First-principles data

crystal, symmetry, case, functional, remark, work function φ [eV], expt.
GeBiSbTe4, -, "substitutional As on the Te site (As_Te) (next to 3 Bi and 3 Sb) in a sheet, doped with 6.25% arsenic", DFT (r2SCAN), doubtful, 5.29, -
L21 SnFeRu2(110), -, 6.5 Å thick film, DFT-PBEsol, -, 4.66, -
PtSnS2Se2, -, "substitutional Bi on the Se site (Bi_Se) in a sheet, doped with 8.33% bismuth", DFT-PBEsol, doubtful, 5.70, -
Sc2O3, -, "(0001) film, about 7 Å thick, with Se for the outermost O", WC, -, 4.87, -
NiAs-type CrSb, P63/mmc, "(11-20) surface, 4.0 Å film", DFT-PBE, -, 5.08, -
Cu3Al2, C2/m, "(001) surface, 10.3 Å film", DFT-PBEsol, -, 4.49, -
ordered In0.5Ga0.5Te, -, "neutral Ga monovacancy (V_Ga) (site 2 of 2) in a sheet, periodic cell with 36 atoms", DFT-PBE, -, 5.22, -
titanium niobium germanide TiNbGe2, "Cmmm, no. 65", "(010) surface, 4.7 Å thick film", RPBE, -, 3.33, -
titanium niobium oxide TiNbO4, "I-4m2, no. 119", "(100) surface, 3.9 Å thick film", DFT-PBEsol, -, 4.00, -
orthorhombic SnTi3(001), -, 7.1 Å thick film, PW91, -, 3.88, -
tantalum niobium carbide Ta2NbC3, "C2/m, no. 12", "(100) surface, 13.3 Å thick film", DFT (r2SCAN), -, 3.48, -
vanadium niobium sulfide VNbS4, "Cmmm, no. 65", "(010) surface, 16.6 Å thick film", vdW-DF-cx, -, 5.35, -
C49 titanium disilicide(001), -, 3.6 Å thick film, revPBE, -, 4.21, TiSi2 (Fddd): work function = 4.53 eV (photoemission in ultrahigh vacuum)
vanadium monoboride, -, "(001) slab, roughly 9 Å in thickness, outermost V sites occupied by W", DFT-PBEsol, -, 4.39, -
nickel copper antimonide NiCuSb2, "P-3m1, no. 164", "(10-10) surface, 14.0 Å thick film", DFT (r2SCAN), -, 4.58, -
L12 Cu3Pd(111), "Pm-3m, no. 221", 4.2 Å thick film, DFT-PBE, -, 4.91, -
VSe2, -, "Br substituting for Se in a sheet, 12.5% Br", WC, doubtful, 5.14, -
CoPt intermetallic, -, "(110) slab, roughly 11 Å in thickness, outermost Pt sites occupied by Si", DFT-PBEsol, -, 4.63, -
NaYAgIn, -, "(110) film, about 8 Å thick, with Zn for the outermost In", DFT (r2SCAN), -, 3.17, -
ordered In0.2Ga0.8(100), "P4/nbm, no. 125", 8.6 Å thick film, DFT-PBE, -, 3.99, -
hexagonal close-packed elemental magnesium(0001), -, 7.7 Å thick film, rSCAN, -, 3.99, "work function = 3.86 eV (hcp, (0001) face)"
rhodium nickel arsenide RhNiAs, "P4/nmm, no. 129", "(100) surface, 5.3 Å thick film", DFT (LDA), -, 4.92, -
ZrTaC2, P4/mmm, "(110) surface, 4.6 Å film", DFT (LDA), -, 3.44, -
GeAsSe, -, "neutral As monovacancy (V_As) in a sheet, periodic cell with 24 atoms", r2SCAN+D3(BJ), doubtful, 4.74, -